First-principles data

Measurements on AlGeMn (P4/nmm) at ambient pressure find a volume of 15.15 Å³/atom (diffraction). With r2SCAN+rVV10, we obtain for Cu2Sb-type AlGeMn (P4/nmm) (under 5 GPa) an average volume per atom of 14 Å³ per atom.

Calculations on NbPd<sub>2</sub>Ti<sub>3</sub> (P4/mmm) with LDA (remark: doubtful: it includes the strain energy of another functional's geometry) yield a heat of formation of -0.4 eV/atom.

With HSE06, we obtain for Cs2LiAlF6 (P-3m1) (on the lattice of Cs2LiRhF6) a calculated energy gap of 9.1 eV.

With r2SCAN+rVV10, we obtain for B19 TiPd (Pmma) (+1.2% biaxial strain in the (100) plane) an electronic DOS in a window of about ±0.2 eV centered on the Fermi energy of 1.036 states/eV per atom and a Fermi-surface average of v<sub>F</sub> of 3.141 10⁵ m/s.